| Compound | Symmetry | System | Method | Remark | Result | lab value |
|---|---|---|---|---|---|---|
| AgCuIn4 | - | (100) film, about 10 Å thick | DFT (r2SCAN) | doubtful | density of states within about 0.2 eV of the Fermi level 0.432 states/eV per atom | - |
| VTa3O10 | No. 6 | - | WC | - | calculated widest gap near the Fermi level 1.343 eV; calculated gap between filled and empty levels 1.343 eV | - |
| NiPtFe2 | No. 47 | (110) face, thickness t = 4.3 Å | SevenNet-l3i5 (machine-learned potential) | - | surface energy 1.44 J/m2 | - |
| CuClBr | No. 8 | 2D sheet, 3L | PBE+D3(BJ) | - | calculated band gap 0.00 eV | - |
| MoGeSi | No. 107 | (110) face, thickness t = 9.3 Å | DFT (PBEsol) | - | work function 4.34 eV | - |
| Sn4Ni3 | No. 12 | - | optB88-vdW | doubtful: it includes the strain energy of another functional's geometry | formation energy -0.11 eV/atom | formation enthalpy = -0.249 eV per atom |
| Ga2SeS | No. 156 | - | PBE+D3 | - | calculated smallest direct gap 1.069 eV | - |
| MgAlInO4 | No. 160 | - | DFT (PBEsol) | - | calculated band gap 2.57 eV | - |
| RuMn2Ge | No. 40 | (100) face, thickness t = 4.1 Å | DFT (PBE) | - | density of states within about 0.2 eV of the Fermi level 1.002 states/eV per atom; spin polarisation near the Fermi level -8.09 %; largest spin moment on one atom 2.788 μB | - |
| Zn7MgS6Se2 | No. 156 | - | DFT (r2SCAN) | - | lattice constant a 3.880 Å; lattice constant c 25.39 Å | - |
| Li2PtF6 (lithium hexafluoroplatinate(IV)) | No. 136 | (001) face, thickness t = 9.2 Å | rSCAN | - | electron affinity 4.61 eV | - |
| rutile germania | No. 136 | (100) face, thickness t = 8.9 Å | DFT (PBEsol) | - | mean distance to the nearest neighbour 1.854 Å; distance between the film's outermost nuclei 8.588 Å; shortest distance between two atoms 1.822 Å | - |
| Fe3Co2Ni | P4/mmm | (110) surface, 8.0 Å film | DFT (PBEsol) | - | mean distance to the nearest neighbour 2.382 Å; distance between the film's outermost nuclei 6.270 Å; shortest distance between two atoms 2.340 Å | - |
| HfCl4 (hafnium tetrachloride) | No. 2 | neutral chlorine vacancy (2-fold site), 30-atom host supercell | HSE06@PBE | - | calculated widest gap near the Fermi level 3.122 eV; calculated gap between filled and empty levels 1.878 eV; net spin moment of the cell 1 μB; largest spin moment on one atom 0.252 μB | - |
| Ni2RuSi6 | No. 139 | - | DFT (PBE) | - | bulk modulus 153 GPa | - |
| MoTiLi2O6 | No. 146 | lithium-site zinc (6-fold site), Zn doping level: 25% | r2SCAN0 | - | calculated gap between filled and empty levels 0.000 eV | - |
| SiO2 (silica) | No. 141 | (100) face, thickness t = 5.3 Å | r2SCAN+rVV10 | doubtful: it includes the strain energy of another functional's geometry | surface energy 1.66 J/m2 | SiO2 (amorphous): mean surface energy = 0.27 J/m² (surface enthalpy) |
| hexagonal lithium antimonide | - | (0001) face, thickness t = 8.3 Å | PW91 | - | calculated smallest direct gap 1.515 eV | Li3Sb (Fm-3m): smallest direct gap = 3.1 eV (film, optical) |
| BiSbTe3 | No. 12 | - | r2SCAN+rVV10 | - | calculated smallest direct gap 0.175 eV | - |
| In | Fm-3m | Sb substituting for In, 1 in 27 | DFT (PBE) | - | density of states within about 0.4 eV of the Fermi level 0.456 states/eV per atom | - |
| AlSc2YN4 | No. 160 | neutral scandium vacancy (site 2 of 2), 32-atom host supercell | DFT (LDA) | - | mean outward shift of the defect site's first shell of neighbours 0.132 Å; largest shift of a host atom 0.137 Å | - |
| wurtzite zinc telluride | - | (11-20) face, thickness t = 8.7 Å | DFT (PBEsol) | doubtful: it includes the strain energy of another functional's geometry | surface energy 0.29 J/m2 | ZnTe (F-43m): surface energy = 0.56 J/m² ((110) face, fracture energy, fracture experiments) |
| Hg2Ca3 | No. 127 | (100) face, thickness t = 16.7 Å | DFT (PBE) | - | work function 2.98 eV | - |
| AlN (aluminum nitride) | - | (11-20) face, thickness t = 7.8 Å | revPBE | - | electron affinity 2.71 eV | AlN (wurtzite, P63mc): electron affinity = 1.9 eV (298 K) |
| W2SSeTe2 | No. 156 | tellurium-site antimony (site 1 of 2), on 1 of 8 sublattice sites | PET-OMAD-S (machine-learned potential) | doubtful: it includes the strain energy of another functional's geometry | substitution energy 0.52 eV | - |
| WMoSe4 | No. 187 | neutral interstitial hydrogen, 24-atom host supercell | DFT (r2SCAN) | doubtful | net spin moment of the cell 0.312 μB; largest spin moment on one atom 0.074 μB | - |
| Mg2Zn3O5 | Cm | Mn substituting for Zn (site 3 of 3), 1 in 9 | DFT (LDA) | - | calculated widest gap near the Fermi level 0.881 eV; calculated gap between filled and empty levels 0.056 eV | Zn0.6Mg0.4O (alloy, wurtzite, P63mc): optical gap = 4.35 eV (film, 298 K, approximate, excitonic absorption edge, barrier layers, optical transmittance) |
| Cd2SeTe | No. 156 | (11-20) face, thickness t = 6.8 Å | HSE06@PBE | - | ionization energy 6.10 eV | - |
| Al2GaSb3 | No. 156 | neutral antimony antisite on the gallium site, 24-atom host supercell | LAK | - | calculated gap between filled and empty levels 0.000 eV | - |
| NiCuAl2 | Imm2 | (100) surface, 4.1 Å film | PET-OMat-S (machine-learned potential) | - | surface energy 1.56 J/m2 | - |
| SnSi5C6 | P31m | Ge substituting for Si (site 2 of 2), 1 in 15 | DFT (r2SCAN) | - | calculated widest gap near the Fermi level 2.811 eV; calculated gap between filled and empty levels 2.811 eV | - |
| Pb2SnGe8Si3 | No. 8 | - | DFT (PBE) | - | volume 26.1 Å³/atom | - |